Calculated properties

r²SCAN run on CdCo3O4 (R-3m) (remark: not the ground state) finished: largest spin moment on one atom = 2.656 μB
LDA run on FeVF6 (Fm-3m), keeping the FeNbF6 lattice finished: largest spin moment on one atom = 3.833 μB
HSE06 run on La2InFeO6 (R-3) (remark: not the ground state) finished: largest spin moment on one atom = 4.171 μB
HSE06 run on LiFeCl6 (P-1) finished: largest spin moment on one atom = 3.100 μB
HSE12s run on ZnMn3Te4 (R3m) (remark: not the ground state) finished: largest spin moment on one atom = 4.610 μB
MS1 run on Ba2CrNbS6 (Fm-3m) (remark: not the ground state) finished: largest spin moment on one atom = 2.788 μB
mTASK run on NaTlFe2S4 (C2) finished: largest spin moment on one atom = 3.319 μB
AM05 run on Cd3MnSe4 (R3m) (remark: not the ground state) finished: largest spin moment on one atom = 4.300 μB
HSE06 run on Lu6CoO12 (R-3) (remark: doubtful: the run may have ended in a false, metastable or unconverged electronic or spin state) finished: largest spin moment on one atom = 2.085 μB
BLYP run on Rb2MnCl4Br2 (I4/mmm) finished: largest spin moment on one atom = 2.940 μB
r2SCAN+D3(BJ) run on MgV2Br6 (C2/m) (remark: not the ground state) finished: largest spin moment on one atom = 2.707 μB
LDA+U run on GdHBr2 (P63/mmc), keeping the ErHBr2 lattice finished: largest spin moment on one atom = 6.883 μB
mBEEF run on La2FeZnO6 (R-3) finished: largest spin moment on one atom = 1.751 μB
PBEsol+SOC run on Sr2CuPdCl8 (Fmmm) (remark: not the ground state) finished: largest spin moment on one atom = 0.488 μB, largest orbital moment on one atom, in size = 0.026 μB
HSE12s run on V2S3Te (P3m1), keeping the Ge2S3Te lattice finished: largest spin moment on one atom = 1.771 μB
HSE06 run on CsErS2 (R-3m) finished: largest spin moment on one atom = 2.962 μB
PBEsol+SOC run on MnSiO3 (Pmma) (remark: not the ground state) finished: largest spin moment on one atom = 4.433 μB, largest orbital moment on one atom, in size = 0.001 μB
PBEsol+SOC run on ScSbNi2O6 (R3), -1.5% equibiaxial strain in (11-20) (remark: not the ground state) finished: largest spin moment on one atom = 1.543 μB, largest orbital moment on one atom, in size = 0.133 μB; vs experiment: ScSbNi2O6 (R3): ordered moment = 1.87 μB (for Ni, in a helical model with equal moments, at 1.7 K, by neutron diffraction, on a powder)
AM05 run on Lu4NbV3Si4 (I-42m) (remark: doubtful) finished: largest spin moment on one atom = 0.000 μB
mTASK run on Fe2As2O7 (C2/m), keeping the Fe2P2O7 lattice finished: largest spin moment on one atom = 3.740 μB
LDA run on TiWS2Te2 (P-6m2), uniaxial strain ε = -1% along [11-20] finished: largest spin moment on one atom = 0.131 μB
LDA run on NiC2N2S2 (P-1) finished: largest spin moment on one atom = 1.204 μB; vs experiment: NiC2N2S2 (C2/m): ordered moment = 1.75 μB (for Ni, at 1.5 K, by neutron diffraction, on a powder)
AM05 run on MnGaGe (Fmmm) (remark: doubtful: the result may owe much to the strain of another method's geometry) finished: largest spin moment on one atom = 2.312 μB; vs experiment: MnGaGe (Cu2Sb type, P4/nmm): ordered moment = 1.66 μB (for Mn, M(I) site)
r²SCAN run on CoAgInSe3 (Cm) (remark: not the ground state) finished: largest spin moment on one atom = 2.432 μB
r²SCAN run on PbSc2RuO6 (R3), +2% equibiaxial strain in (0001) finished: largest spin moment on one atom = 1.293 μB, energy relative to the unstrained cell = 8.067 meV/atom, mean in-plane stress, positive in tension = 5.105 GPa
LDA run on SrTiF5 (C2/c) finished: largest spin moment on one atom = 0.887 μB
HSE06 run on CsOsF6 (R-3), uniaxial strain ε = +3% along [1-100] finished: largest spin moment on one atom = 1.728 μB, energy relative to the unstrained cell = 0.678 meV/atom, uniaxial stress, positive in tension = 0.408 GPa
mBJ run on RbCrF6 (R-3) finished: largest spin moment on one atom = 0.818 μB
r²SCAN run on AgNi2AlO4 (I-42m), keeping the AgZn2AlO4 lattice finished: largest spin moment on one atom = 1.598 μB
r2SCAN+rVV10 run on CuSiO3 (Pmma), +0.5% equibiaxial strain in (001) (remark: not the ground state) finished: largest spin moment on one atom = 0.696 μB
PBEsol run on AgCuF6 (R-3) finished: largest spin moment on one atom = 0.609 μB
DD-r2SCANH run on InGeCrF6 (P3) finished: largest spin moment on one atom = 2.903 μB